First-principles data

Bi2Mg2O7 (space group C2/m), at the lattice parameters of Mg2V2O7 by HSE06 -> theoretical E_g (direct) 2.250 eV
beta-beryllium oxide, (110) in-plane biaxial strain of +2%, no out-of-plane cell relaxation by r2SCAN -> theoretical E_g (direct) 7.668 eV [experiment: unstrained BeO (wurtzite, P63mc): band gap = 10.63 eV (77 K, direct)]
Sc2Sr3O5S (space group P4/mmm) by HSE06 -> theoretical E_g (direct) 4.690 eV
AlIn2N3 (space group P3m1), under uniaxial strain of -1.5% in the [0001] direction, other dimensions fixed by revM11 -> theoretical E_g (direct) 6.910 eV
ZnTe (zinc telluride) (space group R3m) by r2SCAN -> theoretical E_g (direct) 1.805 eV [experiment: ZnTe (sphalerite, F-43m): band gap = 2.25 eV (at Γ)]
wurtzite indium arsenide by HSE06 -> theoretical E_g (direct) 0.448 eV [experiment: InAs (wurtzite, P63mc): band gap = 0.44 eV (nanostructure, 300 K, polarized photocurrent spectroscopy)]
AlRb2H5 (space group P4/mmm), at the lattice parameters of Cs2AlH5 by GW (G0W0 from r²SCAN) -> theoretical E_g (direct) 4.876 eV
ZrSiC2 (space group Pmn21), on the lattice of TiSiC2 by HSE06 -> theoretical E_g (direct) 1.126 eV
ordered LiCl0.5I0.5 (space group I-42d), -1.5% (001) biaxial strain by evGW0@PBEsol -> theoretical E_g (direct) 6.862 eV
PtCa2Se (space group R-3m) by TASK -> theoretical E_g (direct) 1.835 eV
Pb2Cd4Se3STe2 (space group C2) by HSE06 -> theoretical E_g (direct) 1.810 eV
Ga3InAsP3 (space group R3m) by HSE06 -> theoretical E_g (direct) 1.606 eV
SnZrSe4 (space group I-4), on the lattice of SnGeSe4 by HSE06 -> theoretical E_g (direct) 2.208 eV
ZnPbRb2F6 (space group Fm-3m) by PBEsol -> theoretical E_g (direct) 4.632 eV
AlB2P2As (space group I-4m2), +1% (001) biaxial strain by HSEsol -> theoretical E_g (direct) 1.384 eV
AlIn2ScN4 (space group Amm2), under an applied pressure of 10 GPa by HSE06 -> theoretical E_g (direct) 2.627 eV